orthorhombic SiC (space group Imm2)
functional: PBEsol
cell volume per atom: 10.6 Å^3/atom
expt.: SiC (51-layer polytype, R3m): volume 10.34 Å³/atom (diffraction)

K3Cu3As2 (space group R-3m), -3% biaxial strain in the (0001) plane
functional: PBE
cell volume per atom: 24.5 Å^3/atom